We ran hybrid DFT (HSE06) on Al6P6PbS24Te2 (P1, No. 1) and found that its calculated Eg (direct) is 1.57 eV.

When KNaO2 (P63/mmc, No. 194) is calculated with B3LYP, the calculated Eg (direct) is 3.79 eV and the mass density is 2.48 g cm⁻³.

When Ag2As2CaSr (P-3m1, No. 164) is calculated with hybrid DFT (HSE06), the calculated Eg (direct) is 0.38 eV.

When caesium lead fluoride (Ima2, No. 46) is calculated with hybrid DFT (HSE06), the calculated Eg (direct) is 5.13 eV.

We ran hybrid DFT (HSE06) on Cs2Te2Zn (Ibam, No. 72) and found that its calculated Eg (direct) is 2.96 eV, its calculated band gap in the presence of spin-orbit coupling is 2.68 eV, its mass density is 4.45 g cm⁻³ and its energy above the convex hull of competing phases is -52 meV/atom.

When gallium(III) arsenate (Cmmm, No. 65) is calculated with hybrid DFT (HSE06), the calculated Eg (direct) is 2.82 eV.

When BrGaTe (Pmn21, No. 31) is calculated with HSE06+D3, the calculated Eg (direct) is 2.71 eV, the mass density is 4.98 g cm⁻³ and the energy above the convex hull of competing phases is 25 meV/atom. Experiment gives BrGaTe (phase not stated) a density of 4.83 g/cm³.

We ran DFT (r2SCAN) on Hg2Te3Zn (I-4m2, No. 119) and found that its calculated Eg (direct) is 0.10 eV.

We ran hybrid DFT (HSE06) on copper metagermanate (Pmma, No. 51) and found that its calculated Eg (direct) is 4.18 eV, its mass density is 4.64 g cm⁻³ and its energy above the convex hull of competing phases is -34 meV/atom. When it is measured, the density is 5.11 g/cm³. When CuGeO3 (dehydrated dioptase type, R-3) is measured, the band gap is 3.47 eV (powder, 300 K, UV-VIS reflectance).

When InMgSbTe (R3m, No. 160) is calculated with hybrid DFT (HSE06), the calculated Eg (direct) is 1.20 eV.

We ran hybrid DFT (HSE06) on S2Sc2Se2Te3Y2 (P-1, No. 2) and found that its calculated Eg (direct) is 0.78 eV.

We ran hybrid DFT (HSE06) on BeCdS2 (I-42d, No. 122) and found that its calculated Eg (direct) is 3.55 eV, its calculated band gap in the presence of spin-orbit coupling is 3.54 eV, its mass density is 4.06 g cm⁻³ and its energy above the convex hull of competing phases is 45 meV/atom.